DFT results

Experimentally, unstrained IrSn4 (I41/acd) has a band gap of 0 eV (a metal, no gap).
Task: estimate the DFT (PBEsol) result for IrSn<sub>4</sub> in Ccce (uniaxially strained by +2% along [001], zero transverse strain).
Answer: theoretical bandgap 0.00 eV

Task: estimate the HSE06 hybrid DFT result for La<sub>8</sub>Sb<sub>3</sub>As<sub>2</sub>S<sub>3</sub> in C2/m (uniaxial [001] strain of -0.5%).
Answer: theoretical bandgap 0.00 eV

Q: What does DFT-LDA give for Ca2HfBiO6 in R3?
A: The theoretical bandgap is 0.00 eV.

Q: What does GW (G0W0@HSE06) give for C<sub>18</sub>H<sub>14</sub>O<sub>2</sub>Se<sub>2</sub> in P-1 ((010)-plane biaxial strain: +0.75%)?
A: The theoretical bandgap is 2.27 eV.

Q: What does HISS give for Au<sub>9</sub>CuAg<sub>2</sub> in Cmmm (at 16 GPa)?
A: The theoretical bandgap is 0.00 eV.

Task: estimate the TASK result for C<sub>16</sub>H<sub>14</sub>IN<sub>3</sub>O<sub>2</sub> in P1.
Answer: theoretical bandgap 3.60 eV

Q: What does rVV10 give for Cr<sub>2</sub>OSBr<sub>2</sub> in Pmmn (at 1 GPa)?
A: The theoretical bandgap is 0.32 eV.

Q: What does HSE06 hybrid DFT give for Cd5OTe4 in I-4m2 (-2.4% uniaxial strain along [001])?
A: The theoretical bandgap is 1.30 eV.

Q: What does WC give for Hf<sub>3</sub>TaSn<sub>2</sub> in P-3m1?
A: The theoretical bandgap is 0.00 eV.

Task: estimate the DD-r2SCANH result for Mg<sub>3</sub>Sn<sub>2</sub>ZnO<sub>6</sub> in P4mm (at 6 GPa).
Answer: theoretical bandgap 2.89 eV

Q: What does HSE06 hybrid DFT give for HfSn<sub>2</sub>S<sub>5</sub>Se in Cm (at 0.5 GPa)?
A: The theoretical bandgap is 1.37 eV.

Q: What does DD-r2SCANH give for Rb<sub>2</sub>SrF<sub>2</sub>I<sub>2</sub> in I4/mmm (fixed Rb<sub>2</sub>CaF<sub>2</sub>I<sub>2</sub> cell)?
A: The theoretical bandgap is 6.65 eV.